At the PET-MAD-S 1.6 (machine-learned potential) level, Sc2InB3N6 (Amm2) shows a lowest zone-centre optic mode frequency (negative when imaginary) of -572.2 1/cm.

According to EAM (force field), Pt2NiAg2Cu7 (Pmmm) has a lowest zone-centre optic mode frequency (negative when imaginary) of 56.51 1/cm.

According to GGA-PBEsol, tetragonal niobium phosphide (NbP) (I4$_{1}$md) (-1% uniaxial strain along [110]) has a lowest zone-centre optic mode frequency (negative when imaginary) of 187.8 1/cm.

According to EAM (force field), CoAl3 (P4/mmm) has a lowest zone-centre optic mode frequency (negative when imaginary) of 134.4 1/cm.

At the r²SCAN level, CaF2 (Fm-3m) (+0.75% uniaxial strain along [110]) shows a lowest zone-centre optic mode frequency (negative when imaginary) of 264.1 1/cm.

According to r2SCAN+D3(BJ), trigonal Mg$_{2}$AsCl (P3m1) has a lowest zone-centre optic mode frequency (negative when imaginary) of 79.30 1/cm.

At the PET-OMAD-S (machine-learned potential) level, a sheet of MoS2 (-0.8% uniaxial strain in its plane, at right angles to a shortest lattice vector) shows a lowest zone-centre optic mode frequency (negative when imaginary) of 265.0 1/cm.

At the PET-MAD-S 1.6+D3(BJ) (machine-learned potential) level, trigonal Te (P3121) (+1% biaxial strain in the (0001) plane) shows a lowest zone-centre optic mode frequency (negative when imaginary) of 87.38 1/cm.

According to PET-OMat-S (machine-learned potential), tetragonal silver selenide (Ag$_{2}$Se) (I4/mmm) (+1% biaxial strain in the (001) plane) has a lowest zone-centre optic mode frequency (negative when imaginary) of 28.92 1/cm.

According to PET-OMAD-S (machine-learned potential), tetragonal barium zirconium titanium oxide (Ba$_{2}$ZrTiO$_{6}$) (P4mm) (-1% biaxial strain in the (110) plane) has a lowest zone-centre optic mode frequency (negative when imaginary) of 88.88 1/cm.

At the SevenNet-l3i5 (machine-learned potential) level, orthorhombic Pd$_{2}$GeSi (Pmn2$_{1}$) shows a lowest zone-centre optic mode frequency (negative when imaginary) of 62.13 1/cm.

According to GGA-PBEsol, purple plague (AuAl2) (Fm-3m) has a lowest zone-centre optic mode frequency (negative when imaginary) of 229.2 1/cm.

In the lab, Si3N4 (P63/m) shows an electronic permittivity of 4 and a refractive index of 2.05 (β, at 589 nm, least principal value, depends strongly on additives or impurities). According to GGA-PBEsol, β-silicon nitride (P6$_{3}$/m) has a lowest zone-centre optic mode frequency (negative when imaginary) of 174.3 1/cm, an average high-frequency dielectric constant of 4.307, an orientationally averaged refractive index in the long-wavelength limit of 2.075 and a n$_{e}$ − n$_{o}$ of 0.019.

According to GGA-PBEsol, matlockite-type BaFCl (P4/nmm) has a lowest zone-centre optic mode frequency (negative when imaginary) of 81.64 1/cm.

According to SevenNet-l3i5 (machine-learned potential), orthorhombic PdCs$_{2}$Br$_{3}$Cl (Amm2) has a lowest zone-centre optic mode frequency (negative when imaginary) of 41.84 1/cm.

At the GGA-PBE level, a sheet of SnBi2Te4 shows a lowest zone-centre optic mode frequency (negative when imaginary) of 26.85 1/cm.

At the GGA-PBEsol level, trigonal Ga$_{3}$PAsSb (P3m1) shows a lowest zone-centre optic mode frequency (negative when imaginary) of 43.42 1/cm.

According to rev-vdW-DF2, MoSeTe (P63mc) (at 2 GPa) has a lowest zone-centre optic mode frequency (negative when imaginary) of 32.58 1/cm.

At the PET-MAD-S 1.6 (machine-learned potential) level, tetragonal tantalum vanadium sulfide (TaVS$_{5}$) (I4mm) shows a lowest zone-centre optic mode frequency (negative when imaginary) of -88.55 1/cm.

According to PET-OMAD-S+D3(BJ) (machine-learned potential), cubic magnesium zinc sulfide (Mg$_{3}$ZnS$_{4}$) (Pm$\bar{3}$m) has a lowest zone-centre optic mode frequency (negative when imaginary) of 78.24 1/cm.

At the SevenNet-l3i5 (machine-learned potential) level, hexagonal LiRh intermetallic (P$\bar{6}$m2) (-3% biaxial strain in the (0001) plane) shows a lowest zone-centre optic mode frequency (negative when imaginary) of 104.8 1/cm.

According to PBE+D3(BJ), rhombohedral WSTe (R3m) (+0.75% shear strain between [0001] and [1-100]) has a lowest zone-centre optic mode frequency (negative when imaginary) of 152.1 1/cm.

According to MACE-MPA-0 (machine-learned potential), hexagonal indium nitride (+3% biaxial strain in the (0001) plane, other dimensions held) has a lowest zone-centre optic mode frequency (negative when imaginary) of 93.48 1/cm.

According to rigid-ion Morse (force field), BaCaTi2O6 (P4/mmm) (+1.5% biaxial strain in the (001) plane) has a lowest zone-centre optic mode frequency (negative when imaginary) of 89.12 1/cm.

At the PET-OMat-S (machine-learned potential) level, orthorhombic vanadium tantalum selenide (VTaSe$_{4}$) (Cmmm) shows a lowest zone-centre optic mode frequency (negative when imaginary) of 18.09 1/cm.

At the MACE-MPA-0 (machine-learned potential) level, orthorhombic FePI (Pmn2$_{1}$) (+2% uniaxial strain along [010]) (remark: doubtful: it relaxed to a cell whose proportions differ from the given one's by over 8%) shows a lowest zone-centre optic mode frequency (negative when imaginary) of 61.07 1/cm.

At the MACE-MPA-0 (machine-learned potential) level, Ge3P4 (P31c) shows a lowest zone-centre optic mode frequency (negative when imaginary) of 45.66 1/cm.

At the GGA-PBEsol level, beta-lithium aluminide (Fd$\bar{3}$m) shows a lowest zone-centre optic mode frequency (negative when imaginary) of 275.7 1/cm.

According to PET-OMat-S (machine-learned potential), cubic PtCuAl intermetallic (F$\bar{4}$3m) has a lowest zone-centre optic mode frequency (negative when imaginary) of 177.9 1/cm.

At the MACE-MPA-0 (machine-learned potential) level, orthorhombic lithium chromate (Li$_{2}$CrO$_{4}$) (Cmcm) shows a lowest zone-centre optic mode frequency (negative when imaginary) of 85.18 1/cm.

At the GGA-PBE level, trigonal indium vanadium oxide (In$_{4}$V$_{2}$O$_{7}$) (P$\bar{3}$m1) shows a lowest zone-centre optic mode frequency (negative when imaginary) of -26.22 1/cm.

At the MACE-MPA-0 (machine-learned potential) level, trigonal tantalum chromium molybdenum carbide (TaCrMoC$_{3}$) (P3m1) shows a lowest zone-centre optic mode frequency (negative when imaginary) of -39.31 1/cm.